Crystal & Space group & System & Functional & Remark & Result & experiment \\
\hline
fcc Pt & - & biaxially strained by +1.2% in the (111) plane & GGA-PBE & - & theoretical band gap 0.00 eV & unstrained Pt (Fm-3m): band gap = 0 eV (a metal, no gap) \\
InGa$_3$Te$_2$Se$_2$ & P3m1 & biaxially strained by -1.6% in the (0001) plane & PBE+D4 & - & theoretical smallest direct gap 0.591 eV & - \\
AuAlSe$_2$ & P6$_3$/mmc & - & GGA-PBE & - & formation energy -0.53 eV per atom & - \\
Al$_5$As$_4$Sb & I-4m2 & biaxially strained by -0.5% in the (001) plane & GFN1-xTB (tight binding) & - & energy relative to the unstrained cell 0.256 meV/atom; mean in-plane stress, positive in tension -0.379 GPa & - \\
MnFe$_4$Pd$_2$Ni$_3$ & P4mm & +0.75% uniaxial strain parallel to [100] & GGA-PBE & - & density of states within about 0.2 eV of the Fermi level 0.793 states/eV per atom; spin polarisation near the Fermi level -56.25 %; largest spin moment on one atom 3.529 μB; energy relative to the unstrained cell 0.422 meV/atom; uniaxial stress, positive in tension 1.468 GPa & - \\
MoFe$_2$Al & I4/mmm & biaxially strained by +0.75% in the (001) plane & DFT-LDA & - & theoretical band gap 0.00 eV & - \\
Cd₃SSeTe & Cm, No. 8 & - & Stillinger-Weber (force field) & - & shear modulus (Hill average) 27.58 GPa; Young's modulus (Hill average) 69.93 GPa & - \\
Ge2SbGaTe5 & P3m1 & -1% biaxial strain in the (0001) plane & rev-vdW-DF2 & - & strain normal to the (0001) plane 1.112 % & - \\
ZnSiO$_3$ & R32 & biaxially strained by +1% in the (0001) plane & SevenNet-l3i5 (machine-learned potential) & - & energy relative to the unstrained cell 2.551 meV/atom; mean in-plane stress, positive in tension 4.385 GPa & - \\
SnS$_2$ & - & ultrathin sheet, under an in-plane biaxial strain of +3% & HSE06@PBE & - & electron affinity 5.08 eV & - \\
Pb2Hg2SeTe3 & Cm & - & GGA-PBE & - & theoretical band gap 0.60 eV & - \\
Cs2TiF6 & P-3m1 & - & LDA+U & - & volume 16.5 Å³ per atom & volume = 18.59 Å³/atom (295 K, diffraction) \\
BaSnO$_2$S & P4/mmm & - & WC & doubtful & density of states within about 0.2 eV of the Fermi level 0.124 states/eV per atom & - \\
cubic AlAs & - & - & DFT-LDA & - & formation energy -0.47 eV per atom & formation enthalpy = -116.3 kJ/mol (zincblende, 300 K) \\
MoSTe & - & ultrathin sheet, under an in-plane biaxial strain of +2% & AM05 & - & energy relative to the unstrained cell 10.82 meV/atom; mean in-plane stress, positive in tension 2.541 N/m & - \\
Ba2CaTi3O9 & P-3m1 & on the lattice of Ba2SrTi3O9 & LDA+U & doubtful & hole mass (harmonic mean over directions) 1.148 m_e & - \\
Ga$_2$NSb & P3m1 & - & DFT-LDA & - & volume 18.5 Å³ per atom & - \\
Al2PAs & Pmn21 & - & PBE+D3(BJ) & - & theoretical smallest direct gap 1.653 eV & - \\
SnGe3Si2N8 & Pm & -0.5% uniaxial strain along [100] & HSE06@PBE & - & theoretical smallest direct gap 3.608 eV & - \\
In$_3$GaSe$_4$ & P3m1 & +2.4% [1-100] uniaxial strain, lateral dimensions fixed & HSE06@PBE & - & theoretical smallest direct gap 0.724 eV & - \\
CaPbZr2O6 & I-42m & - & revTPSS & doubtful & electron effective mass 0.49 electron masses & - \\
NiAl$_3$ & R-3m & - & EAM (force field) & doubtful: it relaxed to a cell whose proportions differ from the given one's by over 8% & volume 14.2 Å³ per atom & - \\
Cs2AgScCl6 & P4/mmm & - & HSE06 hybrid DFT & doubtful: the gap is so narrow that the bands may be crossed or inverted & theoretical band gap 0.13 eV & - \\
oP10-FeB$_4$ & - & - & DFT-LDA & - & density of states within about 0.2 eV of the Fermi level 0.319 states/eV per atom & - \\
TiNb$_3$CN$_3$ & P4/mmm & biaxially strained by +1% in the (001) plane & PET-OMat-S (machine-learned potential) & - & energy relative to the unstrained cell 4.084 meV/atom; mean in-plane stress, positive in tension 5.855 GPa & - \\
MoWS$_4$ & P-3m1 & - & r²SCAN+rVV10 & - & theoretical band gap 0.87 eV & MoWS4 (alloy, P63/mmc): band gap = 1.4 eV (photoluminescence at ambient conditions) \\
Re3Te2Se2Br & - & sheet, +1.5% biaxial strain in its plane & GGA-PBE & - & electron affinity 4.98 eV & - \\
CaSO$_4$ & F-43m & +2% uniaxial strain parallel to [111] & r2SCAN meta-GGA & - & theoretical band gap 5.69 eV & - \\
SnRuAs$_2$ & R3m & 1 GPa & GGA-PBEsol & - & density of states within about 0.2 eV of the Fermi level 0.586 states/eV per atom; mean Fermi velocity 4.799 10⁵ m/s & - \\
Pb$_2$ZrTiO$_6$ & Pmm2 & - & GGA-PBE & - & theoretical band gap 2.30 eV & - \\
MnFe2 & P-3m1 & -4.5% biaxial strain in the (0001) plane & DFT-LDA & - & strain normal to the (0001) plane 2.532 % & - \\
AlTaO4 & P-4m2 & - & DFT-LDA & - & theoretical band gap 3.07 eV & - \\